Computed values

orthorhombic AlGaPSb (Pmm2, no. 25), +4.5% shear strain between [010] and [001] / DFT-PBE / computed direct band gap: 0.412 eV
monoclinic Ge6TeSe5 (Cm, no. 8), -1.2% uniaxial strain along [001] / HSE06@PBE (remark: doubtful: the step to a band edge, which was taken from another method's bands, may not hold here) / computed direct band gap: 0.305 eV
trigonal AlBaSiH (P3m1, no. 156), +1% biaxial strain in the (0001) plane / DFT-PBE / lowest optical phonon frequency at Γ (imaginary shown as negative): 136.1 cm^-1
Ca2In2O5 (Pmm2) / SevenNet-l3i5 (machine-learned potential) / shear modulus (VRH average): 32.38 GPa / Young's modulus (Voigt–Reuss–Hill average): 86.07 GPa / energy difference ΔE with respect to the Ima2 phase: 43.07 meV/atom / ν_H: 0.329 / polycrystalline longitudinal elastic wave velocity v_l: 5.335 km/s / v_t (polycrystal): 2.692 km/s
monoclinic GaLiCs2H4F2 (C2/m, no. 12), +1% uniaxial strain along [001] / DFT (LDA) / average electron effective mass: 0.55 m_0
VSi3C4 (P3m1) / vdW-DF2 / total magnetic moment per atom: 0.09 Bohr magnetons per atom
MgGaAlSe4 (I-4) / DFT-PBEsol / static ε_r: 9.0
tetragonal BaSrTi2O6 (BST50) (P4mm, no. 99), on the lattice of SrPbTi2O6 / DFT-PBE / computed direct band gap: 1.984 eV; vs expt.: BaSrTi2O6 (alloy, Pm-3m): smallest direct gap = 3.96 eV (film, optical transmittance)
cubic SnMgLi2 (Fm-3m, no. 225), on the lattice of Li2MgPb / DFT-PBEsol / lowest optical phonon frequency at Γ (imaginary shown as negative): 137.6 cm^-1
cubic ZrN (zirconium nitride) (Fm-3m, no. 225), at 9 GPa / DFT-PBEsol / elastic stiffness constant C44: 130.8 GPa / ν_H: 0.259 / polycrystalline longitudinal elastic wave velocity v_l: 8.443 km/s / v_t (polycrystal): 4.817 km/s / Debye temperature Θ_D from the average sound velocity: 707.7 K; vs expt.: ZrN (Fm-3m) at ambient pressure: Poisson's ratio = 0.25, Debye temperature = 515 K (calorimetric); ZrN (rock salt, Fm-3m) at ambient pressure: C44 = 138 GPa
trigonal In4PAs2Sb (P3m1, no. 156), P3m1 order with 30% unlike pairs / PET-MAD-S 1.6+D3(BJ) (machine-learned potential) / mean atomic volume: 28.8 Å^3/atom
triclinic VCo2Sr2F12 (P-1, no. 2) / PBE+U / mean atomic volume: 13.6 Å^3/atom
orthorhombic MgSiN2 (Pna21) / DFT (LDA) / computed band-gap energy: 4.34 eV; vs expt.: band gap = 5.6 eV (X-ray emission and absorption)
Al2B3As5 (R3m) / HSEsol / computed direct band gap: 1.365 eV
ThHg2 (P63/mmc) / DFT-r2SCAN / mean atomic volume: 25.9 Å^3/atom; vs expt.: volume = 24.96 Å³/atom (diffraction)
NbW3CrN5 (P3m1) / DFT (LDA) / mean density of states in a window of roughly ±0.2 eV centred on E_F: 0.568 states/eV per atom